Within SCAN+rVV10, RbLiZrF6 (space group #149) (remark: doubtful) is found to have a directionally averaged hole effective mass (harmonic mean) of 5.439 m_0. Cs2KLuCl6 (space group #225) was studied in DFT-PBEsol, where its cell volume per atom equals 33.2 Å3/atom. Within MACE-MPA-0 (machine-learned potential), NaFePb2O6 (space group #146) is found to have a VRH shear modulus G of 45.98 GPa, a Hill-averaged Young's modulus of 118.5 GPa, a c11 of 177.2 GPa, a c12 of 81.09 GPa, a c13 of 54.29 GPa and a c33 of 127.0 GPa. Within PET-MAD-S 1.6 (machine-learned potential), AgAuCuNbTe4 (space group P222) is found to have a lowest zone-centre optic mode frequency (negative when imaginary) of 37.11 cm-1. Within HSE06+BSE, h-BN (space group P63/mmc) (at 4 GPa) is found to have an E_B of the lowest-lying direct exciton of 0.612 eV and a n(589 nm) with excitonic effects of 2.229. When BN (3-coordinated, P63/mmc) at ambient pressure is measured, the refractive index is 1.952 (at 589 nm, mean over crystal directions). When BN (hexagonal, P63/mmc) at ambient pressure is measured, the exciton binding energy is 130 meV. CuAu-type NbIr was studied in vdW-DF3-opt1, where its lowest zone-centre optic mode frequency (negative when imaginary) equals 146.4 cm-1. Within DFT-HSE06, LaAlIn2O6 (space group #148) is found to have a theoretical band-gap energy of 4.17 eV. Within SevenNet-l3i5 (machine-learned potential), MgLaCo2P2 (space group #164) is found to have a cell volume per atom of 15.7 Å3/atom. Within DFT-PBEsol, La2PdSi (space group #38) is found to have a K_0 of 64 GPa. RhPt2Sn2 (space group P-3m1) was studied in SevenNet-l3i5 (machine-learned potential), where its lowest zone-centre optic mode frequency (negative when imaginary) equals 45.56 cm-1. Within r2SCAN+D3(BJ)-ATM, Sr2Y3ScO8 (space group Pmn21) (remark: doubtful: it includes the strain energy of another functional's geometry) is found to have an E_form of -3.68 eV per atom. Within MACE-MPA-0 (machine-learned potential), CaYSe2 (space group #123) is found to have an E_form of -1.89 eV per atom. Within MACE-MPA-0 (machine-learned potential), ordered ZnTe0.5Se0.5 (space group #8) (+2.4% biaxial strain parallel to (001), zero out-of-plane strain) is found to have an E(ε) − E(0) of 5.255 meV per atom and a direction-averaged in-plane stress σ_ip (positive for tension) of 1.095 GPa. Within r2SCAN-L, Ca3S2BrCl (space group #8) is found to have a theoretical band-gap energy of 3.34 eV. rhombohedral germanium telluride ((0001) in-plane biaxial strain of -0.5%) was studied in DFT-PBEsol (remark: without LO-TO splitting), where its highest Γ-point phonon frequency equals 123 cm-1. In the lab, unstrained GeTe (rhombohedral, R3m) shows a highest zone-centre phonon of 123 cm⁻¹ (A1 mode, Raman). CdP2 (space group Pna21) was studied in DFT-r2SCAN (remark: without LO-TO splitting), where its highest Γ-point phonon frequency equals 464 cm-1. When CdP2 (P43212) is measured, the highest zone-centre phonon is 465.7 cm⁻¹ (single crystal, infrared reflectance). Ru7Pd (space group Im-3m) was studied in DFT-PBEsol, where its E_form equals 0.65 eV per atom. Within DFT-PBEsol, NiIn2 (space group #225) (remark: without LO-TO splitting) is found to have a highest Γ-point phonon frequency of 182 cm-1. Within DFT-r2SCAN, LiBaSeH (space group P4/nmm) is found to have a directionally averaged hole effective mass (harmonic mean) of 0.554 m_0. ZrGeS3Te (space group P3m1) (on the lattice of ZrSnS3Te) was studied in rVV10, where its DOS within ~0.2 eV of E_F equals 0.214 states/eV per atom. Within DFT-PBEsol, RbNaO (space group R-3m) (remark: doubtful: it relaxed to a cell whose proportions differ from the given one's by over 8%) is found to have a theoretical minimum direct band gap of 0.654 eV. Within DFT-r2SCAN, WRu3Si4 (space group #146) (+0.75% [11-20]/[1-100] shear strain) is found to have a lowest zone-centre optic mode frequency (negative when imaginary) of 139.1 cm-1. Within DFT-r2SCAN, TiVGe (space group #139) (uniaxial strain ∥ [100]: +1%, transverse dimensions constant) is found to have a DOS within ~0.2 eV of E_F of 0.529 states/eV per atom, an E(ε) − E(0) of 0.890 meV per atom and a uniaxial stress (tension positive) of 1.893 GPa. Within DFT-r2SCAN, Au3Sn6Bi2Sb (space group C2/m) is found to have a DOS within ~0.4 eV of E_F of 0.463 states/eV per atom, a frequency of the highest optical mode at Γ in the computed cell of 122.8 cm-1 and an energy relative to the composition-weighted average of AuSn2Sb and AuSn2Bi in their R-3m forms of 0.814 meV per atom.